Relaxed structures from a DFT study of Fe on Pb's site in PbZrO3 (Pbam)

They can include metastable forms and reference structures, such as a clean host or a free molecule. Learned potentials proposed many of the starting structures, and made any amorphous part.

A periodic cell (FeO48Pb15Zr16, atomic moments summing to 3.8 μB), relaxed in r2SCAN with forces of up to 0.11 eV/Å left:
80
Lattice="-5.9157 0 8.2202 5.9157 0 8.2202 0 11.8259 0" pbc="T T T"
O 0.314 2.635 1.572
O -0.094 8.936 1.678
Zr 1.415 4.341 1.996
O -0.054 5.795 2.139
Zr -1.394 7.343 2.063
O -0.07 11.761 2.495
O -1.269 1.883 4.117
O 1.572 4.088 4.075
Pb 1.797 7.302 4.079
O -1.628 7.721 4.104
O 1.374 9.99 4.09
Pb 1.191 1.427 4.193
Pb -1.792 4.382 4.205
Pb -1.219 10.395 4.165
O -3.04 5.973 5.823
O 2.868 5.997 5.818
O -0.032 11.787 5.788
O -2.947 0.013 5.922
O 2.899 0.06 5.936
O -0.08 5.827 6.033
Zr 1.552 10.332 6.148
Zr -1.54 1.466 6.178
Zr 4.398 1.452 6.159
Zr 1.437 4.435 6.151
Zr -1.432 7.372 6.168
Zr -4.395 10.396 6.174
O -2.667 3.18 6.307
O 3.217 3.151 6.304
O 0.262 2.753 6.374
O -0.133 8.958 6.418
O -3.082 8.834 6.516
O 2.876 8.805 6.479
O 4.509 1.105 8.224
O -1.199 1.18 8.223
Fe -5.238 1.299 8.225
Pb 1.246 1.51 8.222
Pb -1.68 4.427 8.224
Pb 4.193 4.378 8.219
O 1.783 4.695 8.222
O -4.045 4.774 8.224
O -1.731 7.013 8.224
O 4.132 6.991 8.224
Pb -4.173 7.415 8.227
Pb 1.783 7.424 8.223
Pb -1.197 10.249 8.219
Pb 4.628 10.201 8.222
O 1.226 10.704 8.224
O -4.762 11.15 8.223
O -3.095 8.822 9.942
O 2.862 8.788 9.979
O -0.15 8.976 10.044
O 0.247 2.765 10.06
O 3.209 3.136 10.134
O -2.675 3.172 10.138
Zr -1.535 1.472 10.27
Zr 4.399 1.454 10.293
Zr 1.441 4.423 10.3
Zr -1.429 7.366 10.278
Zr 1.555 10.335 10.296
Zr -4.391 10.402 10.271
O -0.053 5.848 10.413
O 2.917 0.044 10.518
O -2.925 11.822 10.524
O -3.034 5.969 10.623
O 2.881 5.983 10.632
O -0.015 11.801 10.665
Pb 1.193 1.418 12.277
O -1.274 1.887 12.334
Pb -1.796 4.376 12.271
Pb 1.796 7.292 12.344
O -1.628 7.724 12.343
Pb -1.219 10.387 12.255
O 1.568 4.089 12.374
O 1.374 9.988 12.361
O -0.077 11.757 13.953
O -0.074 5.78 14.315
Zr -1.398 7.348 14.383
Zr 1.41 4.346 14.451
O -0.084 8.928 14.775
O 0.321 2.633 14.873

A periodic cell (FeO96Pb31Zr32, atomic moments summing to 3.8 μB), relaxed in r2SCAN:
160
Lattice="0 11.8259 -8.2202 0 -11.8259 -8.2202 -11.8314 0 -8.2202" pbc="T T T"
Zr -10.325 -1.4 -22.615
O -8.872 0.026 -22.372
O -10.489 -1.803 -20.569
O -10.264 4.069 -20.578
Pb -10.651 1.441 -20.524
O -5.943 -0.001 -18.871
O -8.897 0.036 -18.654
Zr -10.288 -1.466 -18.498
Zr -7.448 1.486 -18.497
Zr -10.412 4.452 -18.505
Zr -10.415 -7.462 -18.434
O -5.703 2.82 -18.259
O -8.67 3.131 -18.284
O -9.047 -3.07 -18.233
O -6.081 -2.834 -18.226
O -11.624 2.809 -18.239
O -11.522 -9.166 -18.014
Fe -11.178 -10.496 -16.433
Pb -7.615 -7.404 -16.434
O -9.991 -7.001 -16.434
O -7.693 -4.776 -16.434
Pb -10.08 -4.417 -16.435
Pb -7.109 -1.525 -16.434
O -10.649 -1.125 -16.434
O -4.724 -1.096 -16.434
O -1.415 1.118 -16.433
O -7.097 1.174 -16.434
Pb -10.611 1.545 -16.433
Pb -4.698 1.543 -16.434
Pb -7.667 4.402 -16.435
O -10.054 4.734 -16.435
O -7.697 7.021 -16.434
Pb -10.121 7.447 -16.434
O -11.524 -9.165 -14.855
O -3.095 -3.022 -14.659
O -9.054 8.832 -14.735
O -8.605 -8.646 -14.556
O -9.049 -3.071 -14.633
O -6.082 -2.833 -14.639
O -11.626 2.812 -14.631
O -5.705 2.823 -14.61
O -8.672 3.128 -14.586
O -2.707 3.169 -14.556
Zr -7.466 -10.346 -14.388
Zr -10.415 -7.463 -14.434
Zr -4.497 -7.357 -14.381
Zr -7.349 -4.431 -14.368
Zr -10.288 -1.465 -14.371
Zr -4.39 -1.44 -14.358
Zr -7.449 1.487 -14.371
Zr -1.542 1.476 -14.366
Zr -10.41 4.45 -14.363
Zr -4.501 4.467 -14.377
Zr -7.361 7.393 -14.385
O -5.968 -5.936 -14.216
O -8.894 0.033 -14.214
O -2.994 0.051 -14.16
O -5.93 5.933 -14.234
O -8.93 -5.88 -14.004
O -2.994 -5.846 -14.029
O -5.941 0 -13.997
O -8.926 5.964 -13.988
O -2.995 5.971 -14
O -0.071 -0.019 -13.927
Pb -7.726 -7.393 -12.391
Pb -10.046 -4.488 -12.371
Pb -7.101 10.393 -12.361
Pb -4.763 -10.327 -12.335
O -7.231 -9.965 -12.328
O -4.291 -7.706 -12.328
Pb -1.804 -7.382 -12.319
Pb -4.121 -4.449 -12.313
O -1.6 -4.079 -12.331
O -7.585 -4.047 -12.316
O -10.489 -1.804 -12.299
O -4.594 -1.834 -12.318
Pb -7.1 -1.433 -12.292
Pb -1.189 -1.43 -12.269
Pb -10.65 1.441 -12.339
Pb -4.763 1.502 -12.308
O -7.232 1.86 -12.32
O -1.288 1.908 -12.32
O -10.265 4.069 -12.29
O -4.293 4.12 -12.322
Pb -7.725 4.433 -12.252
Pb -1.804 4.451 -12.327
Pb -10.043 7.34 -12.281
Pb -4.124 7.378 -12.348
O -7.585 7.779 -12.332
O -4.594 9.993 -12.33
O -8.927 -5.862 -10.661
O -0.022 -0.007 -10.652
O -2.996 -5.855 -10.646
O -5.925 0.01 -10.641
O -8.931 5.947 -10.644
O -2.994 5.978 -10.622
O -8.875 0.027 -10.497
O -2.959 0.026 -10.451
O -0.05 -6.005 -10.369
O -5.939 -5.9 -10.413
O -5.974 5.886 -10.43
O -0.03 5.9 -10.399
Zr -1.541 -10.352 -10.28
Zr -4.502 -7.357 -10.274
Zr -1.409 -4.463 -10.274
Zr -7.362 -4.432 -10.264
Zr -4.378 -1.453 -10.268
Zr -10.325 -1.403 -10.254
Zr -7.465 1.477 -10.26
Zr -1.535 1.497 -10.269
Zr -4.497 4.469 -10.269
Zr -7.349 7.396 -10.279
Zr -1.412 7.4 -10.272
Zr -4.391 10.384 -10.291
O -2.705 -8.656 -10.094
O -8.603 3.181 -10.093
O -3.122 -3.066 -10.02
O -6.104 -2.819 -10.013
O -0.171 -2.832 -10.032
O -5.696 2.815 -10.035
O -2.75 3.139 -10.047
O -3.095 8.804 -9.987
O -9.052 -2.994 -9.911
O -0.134 9.009 -9.886
Pb -1.728 -7.422 -8.216
O -4.126 -7.068 -8.215
O -1.773 -4.77 -8.214
Pb -4.159 -4.359 -8.218
Pb -7.145 -1.539 -8.215
Pb -1.198 -1.535 -8.218
O -4.715 -1.126 -8.214
O -10.718 -0.644 -8.214
O -7.112 1.181 -8.214
O -1.19 1.159 -8.213
Pb -4.71 1.547 -8.215
Pb -1.733 4.433 -8.213
O -4.145 4.784 -8.215
O -1.784 7.048 -8.214
Pb -4.156 7.47 -8.214
Pb -1.329 10.266 -8.213
O -0.133 9.009 -6.539
O -3.126 -3.071 -6.402
O -6.107 -2.815 -6.413
O -0.173 -2.829 -6.395
O -5.697 2.817 -6.396
O -2.748 3.14 -6.378
Zr -1.407 -4.463 -6.157
Zr -4.377 -1.452 -6.16
Zr -1.533 1.497 -6.158
Zr -1.409 7.4 -6.159
O -0.047 -6.003 -6.055
O -2.957 0.024 -5.977
O -0.026 5.903 -6.031
O -5.924 0.013 -5.786
O -0.018 -0.004 -5.774
Pb -1.189 -1.43 -4.164
O -1.598 -4.078 -4.098
O -1.288 1.909 -4.106
O -0.072 -0.021 -2.5
O -2.996 0.051 -2.265

A periodic cell (FeO48Pb15Zr16, atomic moments summing to 3.8 μB), relaxed in r2SCAN with forces of up to 0.11 eV/Å left:
80
Lattice="-5.9157 0 8.2202 5.9157 0 8.2202 0 11.8259 0" pbc="T T T"
O -0.03 8.885 1.685
O 0.447 2.583 1.774
Zr -1.377 7.325 2.069
O -0.052 5.758 2.163
O -0.073 11.734 2.364
O -1.273 1.834 4.102
O 1.669 4.058 4.091
O -1.574 7.741 4.1
O 1.394 10 4.11
Pb 1.213 1.489 4.179
Pb -1.766 4.395 4.151
Pb 1.84 7.264 4.174
Pb -1.18 10.355 4.278
O -2.934 5.94 5.78
O 2.98 5.916 5.802
O 0.02 11.811 5.808
O -2.882 11.776 5.931
O 0.044 5.901 6.003
O 2.99 11.822 6.04
Zr -1.532 1.461 6.171
Zr 4.468 1.457 6.232
Zr 1.473 4.417 6.159
Zr -1.383 7.361 6.171
Zr -4.37 10.403 6.204
Zr 1.59 10.354 6.186
O 0.237 2.788 6.342
O -2.699 3.132 6.315
O 3.172 3.069 6.375
O -3.121 8.761 6.429
O -0.177 9.023 6.375
O 2.833 8.744 6.453
O -1.155 1.214 8.203
Pb 1.236 1.494 8.219
Pb -1.661 4.387 8.207
Pb 4.214 4.364 8.2
O 1.825 4.709 8.215
O -4.055 4.758 8.209
O -1.723 7.003 8.213
O 4.184 6.998 8.222
Pb -4.136 7.392 8.204
O 1.221 10.694 8.229
O -4.742 10.947 8.227
O 4.765 1.188 8.251
Pb 1.813 7.443 8.276
Pb 4.665 10.212 8.262
Pb -1.173 10.255 8.282
Fe -5.014 0.972 8.964
O -2.998 8.839 9.948
O 2.912 8.829 9.977
O -0.06 8.881 9.97
O 0.288 2.738 10.114
O -2.592 3.23 10.109
O 3.268 3.162 10.076
Zr -4.441 4.375 10.232
O -3.173 0.184 10.272
Zr -1.563 1.433 10.252
Zr 4.34 1.435 10.311
Zr 1.461 4.435 10.275
Zr -1.399 7.347 10.293
Zr -4.376 10.275 10.323
Zr 1.538 10.329 10.313
O 2.846 0.094 10.433
O -0.059 5.798 10.399
O -3.029 5.983 10.624
O 2.903 6.001 10.606
O -0.134 11.699 10.578
Pb 1.116 1.557 12.332
O -1.38 1.767 12.303
O 1.703 4.105 12.319
Pb -1.742 4.292 12.282
O -1.586 7.728 12.338
Pb 1.822 7.331 12.408
O 1.327 9.989 12.351
Pb -1.148 10.39 12.396
O -0.016 11.785 13.957
O 0.097 5.942 14.27
O 0.171 2.841 14.403
Zr 1.453 4.379 14.411
Zr -1.369 7.353 14.389
O -0.142 8.999 14.71

A periodic cell (FeO48Pb15Zr16, charge +2, atomic moments summing to 3.8 μB), relaxed in r2SCAN with forces of up to 0.17 eV/Å left:
80
Lattice="-5.9157 0 8.2202 5.9157 0 8.2202 0 11.8259 0" pbc="T T T"
O -0.063 8.906 1.594
Zr -1.362 1.466 2.013
O 0.07 2.888 1.971
Zr 1.429 4.364 2.017
Zr -1.398 7.346 2.049
Zr 1.394 10.256 2.099
O 0.098 5.963 2.239
O -0.223 11.63 2.351
Pb 1.698 7.246 4.043
O -1.829 1.597 4.092
O 1.722 4.06 4.103
O -1.505 7.798 4.074
O 1.24 10.035 4.116
Pb -1.758 4.455 4.177
Pb -1.263 10.44 4.174
Pb 1.627 1.595 4.31
O -2.967 5.957 5.712
O 2.937 5.966 5.776
O -0.026 5.877 5.928
O -0.206 11.716 5.896
O 2.716 0.183 6.076
Zr -1.418 1.57 6.08
Zr -1.442 7.37 6.124
Zr 1.525 10.371 6.148
O 0.19 2.788 6.161
Zr 1.451 4.461 6.162
O -2.686 3.228 6.289
O -3.097 8.801 6.34
O -3.15 0.124 6.386
O 3.068 3.047 6.412
O -0.113 8.937 6.521
O 2.921 8.899 6.491
Fe -3.173 0.168 8.203
O 4.301 1.215 8.206
O -1.734 1.282 8.203
Pb 1.833 1.428 8.216
Pb 4.172 4.29 8.205
Pb -1.759 4.422 8.205
O -4.118 4.779 8.204
O 1.739 4.774 8.204
O -1.758 7.037 8.204
O 4.171 6.99 8.205
Pb -4.212 7.423 8.209
Pb 1.797 7.46 8.209
Pb -1.062 10.111 8.219
Pb 4.5 10.198 8.198
O 1.194 10.707 8.205
O -4.516 10.805 8.203
O -0.102 8.923 9.882
O 2.918 8.897 9.92
O -3.156 0.129 10.019
O 3.062 3.04 9.982
O -2.686 3.227 10.119
O -3.087 8.81 10.063
O 0.193 2.781 10.246
Zr 1.453 4.46 10.248
O 2.712 0.187 10.328
Zr -1.419 1.569 10.329
Zr -1.441 7.361 10.291
Zr 1.527 10.372 10.264
O -0.027 5.871 10.476
O -0.221 11.699 10.49
O 2.938 5.965 10.628
O -2.967 5.959 10.697
Pb 1.624 1.605 12.12
Pb -1.765 4.45 12.248
Pb -1.267 10.439 12.239
O -1.817 1.586 12.314
O 1.727 4.054 12.304
O -1.499 7.802 12.334
O 1.236 10.039 12.292
Pb 1.709 7.251 12.364
O -0.227 11.62 14.07
O 0.093 5.957 14.168
Zr 1.396 10.254 14.31
Zr -1.362 1.464 14.4
O 0.079 2.878 14.428
Zr 1.427 4.366 14.395
Zr -1.399 7.345 14.359
O -0.062 8.902 14.817

A periodic cell (FeO48Pb15Zr16, charge -2, atomic moments summing to 2.1 μB), relaxed in r2SCAN with forces of up to 0.20 eV/Å left:
80
Lattice="-5.9157 0 8.2202 5.9157 0 8.2202 0 11.8259 0" pbc="T T T"
O -0.178 9.045 1.684
Zr 1.441 4.443 2.005
Zr -1.383 7.391 2.022
O 0.081 2.982 2.084
O 0.086 5.999 2.169
O 0.135 0.134 2.374
Pb -1.775 4.389 3.958
Pb 1.15 1.578 4.075
O -1.371 1.827 4.128
O 1.701 4.131 4.098
Pb 1.832 7.415 4.128
O -1.572 7.78 4.071
O 1.317 9.989 4.101
Pb -1.197 10.314 4.274
O 0.067 0.073 5.804
O -2.877 5.907 5.775
O 3.05 5.883 5.801
O -2.839 11.715 5.872
O 0.121 6.029 6.032
Zr -1.58 1.464 6.148
Zr 1.451 4.459 6.139
Zr -1.43 7.358 6.133
Zr 1.558 10.386 6.131
O 3.05 11.774 6.056
O 3.11 3.063 6.348
O -3.185 8.733 6.297
O 2.688 8.652 6.265
O -0.286 9.117 6.285
O 0.148 2.886 6.388
O -2.795 3.082 6.401
O -1.178 1.128 8.194
Pb 1.182 1.527 8.169
O 4.676 1.546 8.19
Pb 4.213 4.221 8.182
Pb -1.785 4.353 8.191
O -4.135 4.833 8.189
O 1.816 4.778 8.191
O -1.749 7.15 8.188
O 4.141 7.099 8.191
Pb 1.778 7.39 8.194
Pb -4.186 7.481 8.185
Pb 4.43 10.204 8.168
Pb -1.263 10.28 8.204
O 1.16 10.641 8.189
O -4.357 10.754 8.191
Fe -5.687 0.31 8.418
O 0.175 2.858 10.01
O -2.792 3.084 9.979
O 3.141 3.118 10.068
O -3.162 8.709 10.075
O 2.728 8.687 10.094
O -0.249 9.085 10.071
Zr -1.585 1.463 10.235
Zr 1.445 4.475 10.245
Zr 4.441 1.454 10.259
O 0.082 5.993 10.337
Zr -1.437 7.374 10.264
Zr -4.411 10.382 10.254
Zr 1.543 10.352 10.256
O 2.968 0.004 10.352
O -2.841 11.725 10.517
O 0.045 0.058 10.61
O -2.885 5.894 10.611
O 3.025 5.916 10.586
Pb 1.184 1.518 12.208
Pb -1.193 10.384 12.174
O -1.409 1.853 12.258
O 1.683 4.16 12.285
Pb 1.829 7.407 12.315
O -1.565 7.75 12.32
O 1.341 9.974 12.287
Pb -1.769 4.408 12.363
O 0.096 0.099 13.812
O 0.121 6.025 14.23
Zr -1.428 1.464 14.337
O 0.05 3.001 14.338
Zr 1.446 4.42 14.364
Zr -1.375 7.378 14.362
Zr 1.485 10.412 14.357
O -0.196 9.066 14.687

A periodic cell (FeO48Pb15Zr16, charge -2, atomic moments summing to 2.1 μB), relaxed in r2SCAN with forces of up to 0.14 eV/Å left:
80
Lattice="-5.9157 0 8.2202 5.9157 0 8.2202 0 11.8259 0" pbc="T T T"
O -0.275 9.059 1.904
O -0.324 3.221 1.956
Zr -1.466 7.36 2.062
O 0.066 0.09 2.323
O 0.023 6.027 2.34
Pb -1.242 4.313 3.921
Pb 1.739 7.442 3.93
O 1.162 4.074 4.097
O -1.719 7.765 4.106
O 1.328 10.011 4.081
Pb -1.194 10.309 4.078
Pb 1.268 1.496 4.165
O -1.272 1.822 4.154
O 0.151 0.147 5.829
O -3.009 5.905 5.94
O 2.977 5.855 5.858
O 3.072 11.684 5.932
O 0.016 5.967 6.003
O -2.785 11.645 5.965
Zr 4.401 1.437 6.144
O 2.781 2.795 6.07
Zr 1.529 4.436 6.137
Zr -1.418 7.362 6.133
Zr 1.523 10.359 6.142
Zr -1.542 1.446 6.205
Zr -4.389 10.439 6.153
O -3.167 2.78 6.294
O -3.268 8.671 6.267
O -0.255 9.071 6.271
O 2.732 8.713 6.415
O -0.093 3.006 6.563
O -1.145 0.894 8.2
O 4.399 1.515 8.2
Pb 1.216 1.577 8.23
Fe -3.383 2.885 8.203
Pb 4.603 4.141 8.199
Pb -1.192 4.445 8.199
O -4.757 4.587 8.199
O 1.664 4.624 8.2
O 4.236 7.197 8.2
O -1.757 7.345 8.201
Pb 1.794 7.398 8.199
Pb -4.151 7.574 8.2
Pb -1.252 10.249 8.203
Pb 4.702 10.157 8.203
O -4.684 10.367 8.2
O 1.178 10.599 8.198
O -0.1 3.01 9.829
O 2.731 8.711 9.983
O -3.174 2.776 10.113
O -3.265 8.671 10.13
O -0.252 9.071 10.129
Zr -1.548 1.444 10.199
Zr -4.436 4.457 10.248
Zr -4.388 10.435 10.25
Zr 4.401 1.437 10.258
O 2.757 2.774 10.315
Zr 1.527 4.441 10.265
Zr -1.421 7.364 10.268
Zr 1.525 10.358 10.258
O 0.013 5.963 10.387
O -2.783 11.642 10.437
O 0.175 0.17 10.543
O 2.981 5.848 10.535
O -3.007 5.901 10.464
O 3.082 11.676 10.46
Pb 1.271 1.5 12.232
O -1.262 1.817 12.243
O 1.169 4.072 12.301
O -1.717 7.769 12.294
O 1.324 10.018 12.317
Pb -1.197 10.293 12.342
Pb -1.247 4.308 12.489
Pb 1.742 7.448 12.479
O 0.059 0.083 14.085
O 0.022 6.022 14.06
Zr -1.467 7.355 14.339
O -0.314 3.215 14.443
Zr 1.482 4.454 14.371
O -0.279 9.059 14.488

A periodic cell (FeO48Pb15Zr16, charge -4), relaxed in r2SCAN with forces of up to 0.16 eV/Å left:
80
Lattice="-5.9157 0 8.2202 5.9157 0 8.2202 0 11.8259 0" pbc="T T T"
O 0.286 2.639 1.949
O -0.176 8.973 1.929
O 0.002 5.867 2.06
Zr -1.407 7.342 2.071
O -0.048 11.726 2.465
O 1.587 4.088 4.033
Pb 1.792 7.318 3.995
Pb -1.167 10.403 4.048
Pb 1.159 1.6 4.135
O -1.337 1.765 4.133
O -1.629 7.71 4.103
O 1.356 9.976 4.109
Pb -1.878 4.336 4.276
O -2.985 5.946 5.768
O -0.059 11.739 5.836
O 2.856 5.988 5.852
O -0.104 5.796 6.014
O -2.959 11.824 6.025
O 2.971 11.808 5.983
Zr 1.467 4.427 6.127
Zr -1.412 7.367 6.147
Zr 1.563 10.384 6.128
Zr -1.541 1.438 6.171
Zr 4.452 1.481 6.227
O 0.241 2.716 6.243
Zr -4.386 10.403 6.165
O 3.093 3.04 6.252
O -2.647 3.185 6.338
O -3.122 8.732 6.342
Zr -4.492 4.343 6.434
O 2.801 8.773 6.427
O -0.114 8.921 6.462
O 4.718 0.979 8.216
O -1.122 1.228 8.217
Pb 1.254 1.678 8.214
Fe -5.852 2.624 8.216
O 1.36 4.424 8.217
Pb 4.328 4.43 8.216
Pb -1.506 4.491 8.216
O -3.747 5.151 8.218
O -1.703 7.103 8.218
O 4.258 7.38 8.218
Pb -4.156 7.527 8.218
Pb 1.825 7.523 8.215
Pb 4.713 10.167 8.221
Pb -1.1 10.259 8.215
O -4.708 10.46 8.217
O 1.217 10.685 8.217
Zr -4.491 4.346 10.003
O 2.801 8.772 10.008
O -0.113 8.922 9.973
O -2.646 3.189 10.096
O -3.12 8.734 10.093
Zr 4.452 1.481 10.207
O 0.24 2.718 10.191
O 3.093 3.039 10.187
Zr -1.54 1.441 10.264
Zr 1.466 4.428 10.306
Zr -1.412 7.369 10.288
Zr -4.384 10.406 10.268
Zr 1.564 10.383 10.305
O -0.107 5.793 10.422
O -2.956 11.824 10.412
O 2.979 11.8 10.453
O 2.856 5.987 10.584
O -0.056 11.743 10.602
O -2.988 5.951 10.666
Pb -1.875 4.34 12.156
Pb 1.16 1.601 12.299
O -1.337 1.77 12.302
O -1.629 7.709 12.333
O 1.353 9.972 12.324
O 1.584 4.089 12.402
Pb 1.792 7.316 12.444
Pb -1.163 10.402 12.381
O -0.049 11.726 13.966
O 0.005 5.87 14.373
Zr -1.405 7.343 14.365
O 0.289 2.635 14.486
O -0.174 8.972 14.507

A periodic cell (FeO96Pb31Zr32, charge -4), relaxed in r2SCAN:
160
Lattice="0 11.8259 -8.2202 0 -11.8259 -8.2202 -11.8314 0 -8.2202" pbc="T T T"
O -8.888 0.052 -22.435
Pb -10.655 1.545 -20.664
O -10.455 -1.811 -20.555
O -10.234 4.08 -20.599
O -5.95 -0.021 -18.867
O -8.853 0.011 -18.604
Zr -10.291 -1.438 -18.52
Zr -7.459 1.498 -18.515
Zr -10.413 4.452 -18.541
O -5.667 2.739 -18.444
O -9.022 -3.051 -18.269
O -8.681 3.12 -18.278
Zr -10.392 -7.461 -18.23
O -6.076 -2.808 -18.233
O -11.627 2.824 -18.231
Fe -11.74 -9.201 -16.441
Pb -7.449 -7.333 -16.441
O -9.658 -6.659 -16.441
O -7.617 -4.676 -16.44
Pb -10.066 -4.297 -16.44
Pb -7.084 -1.526 -16.44
O -10.646 -1.197 -16.44
O -4.707 -1.101 -16.44
O -1.203 0.979 -16.44
O -7.053 1.29 -16.44
Pb -10.636 1.558 -16.44
Pb -4.702 1.685 -16.44
Pb -7.7 4.432 -16.44
O -4.555 4.415 -16.44
O -10.065 4.753 -16.44
O -7.708 7.011 -16.44
Pb -10.078 7.526 -16.44
O -10.656 10.553 -16.44
Zr -10.391 -7.461 -14.651
O -9.014 8.794 -14.683
O -8.56 -8.609 -14.611
O -9.021 -3.051 -14.612
O -3.127 -3.057 -14.629
O -6.074 -2.809 -14.647
O -0.17 -2.849 -14.567
O -11.626 2.824 -14.649
O -8.681 3.121 -14.601
O -11.524 -9.177 -14.497
Zr -1.479 1.507 -14.456
Zr -7.448 -10.346 -14.41
Zr -4.474 -7.359 -14.383
Zr -7.331 -4.41 -14.374
Zr -10.29 -1.438 -14.361
Zr -4.355 -1.421 -14.382
Zr -7.459 1.499 -14.366
O -5.667 2.739 -14.437
O -2.771 3.117 -14.423
Zr -4.494 4.484 -14.397
Zr -7.347 7.39 -14.374
Zr -10.288 10.412 -14.398
O -11.83 -5.953 -14.342
O -5.962 -5.944 -14.277
O -8.852 0.01 -14.277
Zr -10.413 4.452 -14.339
O -2.983 0.046 -14.188
O -5.95 5.91 -14.2
O -3.032 5.986 -14.079
O -3.009 -5.859 -14.036
O -8.888 -5.839 -13.967
O -0.062 -0.074 -13.96
O -5.95 -0.021 -14.014
O -8.922 5.963 -13.99
O -7.286 -10.021 -12.351
O -4.294 -7.714 -12.353
Pb -7.795 -7.386 -12.446
Pb -10.049 -4.499 -12.393
Pb -7.087 -1.399 -12.352
Pb -1.141 -1.447 -12.353
Pb -4.731 1.561 -12.423
Pb -1.812 4.323 -12.364
Pb -4.1 7.41 -12.36
Pb -1.811 -7.503 -12.296
Pb -4.1 -4.416 -12.3
O -1.649 -4.109 -12.32
O -7.523 -4.033 -12.32
O -10.455 -1.811 -12.326
O -4.613 -1.823 -12.332
O -7.286 1.804 -12.309
O -1.292 1.851 -12.306
O -10.234 4.08 -12.282
O -4.294 4.112 -12.307
Pb -10.049 7.327 -12.267
O -7.523 7.793 -12.341
O -4.613 10.003 -12.328
Pb -7.087 10.426 -12.307
Pb -4.731 -10.264 -12.239
Pb -10.655 1.545 -12.217
Pb -7.795 4.439 -12.214
O -8.922 -5.864 -10.671
O -8.889 5.986 -10.693
O -3.033 -5.84 -10.581
O -5.969 -0.032 -10.627
O -0.018 -0.02 -10.624
O -3.009 5.966 -10.625
O -5.952 -5.916 -10.462
O -2.984 0.039 -10.419
O -8.888 0.051 -10.447
O -5.963 5.882 -10.383
O -0.038 5.881 -10.423
Zr -4.494 -7.342 -10.263
O -0.002 -5.955 -10.318
Zr -1.393 -4.472 -10.283
Zr -7.347 -4.436 -10.287
Zr -10.289 -1.414 -10.262
Zr -4.393 -1.428 -10.292
Zr -7.448 1.48 -10.251
Zr -1.514 1.452 -10.28
Zr -4.475 4.467 -10.277
Zr -7.331 7.416 -10.286
Zr -1.422 7.376 -10.286
Zr -4.355 10.405 -10.278
Zr -1.479 -10.319 -10.204
O -2.77 -8.708 -10.238
O -11.525 2.649 -10.165
O -3.159 -3.053 -10.075
O -0.154 -2.834 -10.111
O -2.72 3.136 -10.075
O -8.561 3.216 -10.05
O -0.172 8.978 -10.093
O -9.016 -3.034 -9.978
O -6.062 -2.863 -9.957
O -5.677 2.799 -10.042
O -3.13 8.767 -10.033
Pb -1.565 -7.387 -8.221
O -1.683 -4.362 -8.22
Pb -4.101 -4.28 -8.219
Pb -1.184 -1.67 -8.22
Pb -7.12 -1.549 -8.219
O -4.705 -1.114 -8.22
O -7.051 1.155 -8.22
O -1.186 1.189 -8.22
Pb -4.67 1.536 -8.221
Pb -1.708 4.38 -8.221
O -4.113 4.752 -8.22
O -1.767 7.059 -8.22
Pb -4.147 7.476 -8.219
Pb -1.167 10.313 -8.22
O -6.061 -2.864 -6.483
O -3.158 -3.052 -6.365
O -5.674 2.798 -6.398
O -2.718 3.137 -6.365
O -0.153 -2.835 -6.329
Zr -1.392 -4.472 -6.158
Zr -1.514 1.452 -6.16
Zr -1.422 7.376 -6.153
Zr -4.393 -1.428 -6.148
O -2.983 0.04 -6.02
O -0.038 5.881 -6.016
O -5.969 -0.033 -5.814
O -0.018 -0.02 -5.816
O -1.649 -4.109 -4.121
Pb -1.14 -1.447 -4.087
O -1.292 1.85 -4.134
O -0.062 -0.074 -2.48
O -2.984 0.046 -2.251

A periodic cell (FeO48Pb15Zr16, charge -4), relaxed in r2SCAN with forces of up to 0.16 eV/Å left:
80
Lattice="-5.9157 0 8.2202 5.9157 0 8.2202 0 11.8259 0" pbc="T T T"
O 0.324 2.728 1.916
O -0.108 8.934 1.959
Zr -1.405 7.367 2.068
O -0.033 5.877 2.231
O -0.08 11.717 2.255
Pb -1.325 10.546 3.901
O -1.282 1.775 4.031
Pb 1.79 7.376 4.02
Pb 1.19 1.601 4.144
O 1.66 4.08 4.09
Pb -1.767 4.19 4.122
O -1.694 7.765 4.102
O 1.444 9.985 4.074
O -3.03 5.998 5.805
O -0.062 11.748 5.813
O 2.974 11.818 5.78
O -0.098 5.792 5.923
O 2.828 6.047 5.872
O -2.944 0.016 5.956
Zr -1.519 1.453 6.118
Zr -1.402 7.348 6.124
Zr -4.368 10.41 6.142
Zr 1.559 10.43 6.092
O 0.281 2.713 6.152
O -2.621 3.196 6.176
Zr 1.472 4.461 6.157
O 3.164 3.088 6.301
Zr 4.543 1.508 6.439
O -3.064 8.769 6.41
O -0.054 8.864 6.518
O 2.865 8.86 6.457
O 3.842 0.71 8.195
O -1.225 1.368 8.195
Pb 1.32 1.615 8.195
Fe -5.549 3.005 8.195
Pb -1.608 4.346 8.201
O 1.22 4.429 8.194
Pb 4.282 4.423 8.196
O -4.057 4.499 8.197
O -1.735 6.985 8.195
O 4.367 7.354 8.196
Pb -4.111 7.646 8.202
Pb 1.802 7.591 8.208
Pb 4.676 10.1 8.203
Pb -1.085 10.236 8.199
O -4.634 10.344 8.194
O 1.237 10.763 8.196
Zr 4.544 1.51 9.95
O -0.042 8.854 9.869
O 2.875 8.872 9.925
O -3.046 8.788 9.966
O 3.169 3.097 10.092
O 0.287 2.707 10.234
O -2.611 3.208 10.211
Zr -4.47 4.452 10.224
Zr 1.469 4.464 10.234
Zr -4.366 10.412 10.249
Zr -1.519 1.454 10.274
Zr -1.406 7.35 10.27
Zr 1.559 10.435 10.303
O -2.953 0.028 10.434
O -0.118 5.777 10.458
O 2.814 6.061 10.503
O 2.966 0.001 10.612
O -3.048 6.014 10.58
O -0.067 11.745 10.577
Pb 1.188 1.603 12.249
O 1.655 4.084 12.297
Pb -1.765 4.196 12.271
O -1.695 7.763 12.289
O 1.45 9.979 12.316
O -1.282 1.782 12.358
Pb 1.792 7.384 12.395
Pb -1.328 10.538 12.5
O -0.072 11.724 14.128
O -0.018 5.891 14.161
Zr -1.405 7.367 14.329
Zr 1.449 4.453 14.388
O -0.119 8.943 14.423
O 0.321 2.734 14.475
